Simulation summary

* tetragonal Mg$_{3}$MnTe$_{4}$ (P-4m2, No. 115): HSE06 theoretical bandgap 3.28 eV
* monoclinic Mg$_{2}$Zr$_{3}$O$_{8}$ (C2/m, No. 12): r2SCAN theoretical bandgap 4.38 eV
* trigonal KGd(CO$_{3}$)$_{2}$ (P3m1, No. 156): HSE06 theoretical bandgap 5.50 eV
* monoclinic La$_{4}$N$_{2}$Se$_{3}$ (C2/c, No. 15): G0W0 with spin-orbit coupling theoretical bandgap 2.55 eV
* kesterite Ag$_{2}$ZnSnTe$_{4}$: G0W0 with spin-orbit coupling theoretical bandgap 0.67 eV
* orthorhombic CaSn$_{2}$O$_{3}$ (Pcca, No. 54): DD-r²SCANH with spin-orbit coupling theoretical bandgap 3.44 eV
* baddeleyite-type NbON (P21/c): G0W0 with spin-orbit coupling theoretical bandgap 2.49 eV; vs expt.: NbON (P21/c): band gap = 2.1 eV (film)
* tetragonal Cu$_{15}$Zn$_{4}$In (P4/mmm, No. 123): r2SCAN theoretical bandgap 0.00 eV
* monoclinic ordered HfSe$_{1.5}$S$_{1.5}$ (Pm, No. 6): G0W0 with spin-orbit coupling theoretical bandgap 1.36 eV
* triclinic TiGe$_{8}$As$_{7}$Te$_{20}$ (P1, No. 1): HSE06 theoretical bandgap 0.72 eV
* AgGa2AsSe2 (Cc): r²SCAN+rVV10 theoretical bandgap 0.57 eV
* rhombohedral Tl$_{3}$AsSe$_{3}$ (R3m, No. 160): G0W0 with spin-orbit coupling theoretical bandgap 1.26 eV; vs expt.: band gap = 1.3 eV
* rhombohedral Ba$_{2}$SrTeO$_{6}$ (R-3, No. 148): DD-r²SCANH with spin-orbit coupling theoretical bandgap 6.72 eV
* orthorhombic Cd$_{2}$ZnTe$_{3}$ (Imm2, No. 44): DD-RSH-CAM with spin-orbit coupling theoretical bandgap 1.80 eV
* Nb4GaAlC2 (P-6m2): r2SCAN theoretical bandgap 0.00 eV
* HfGeTe3 (Pnma): HSE06 theoretical bandgap 0.55 eV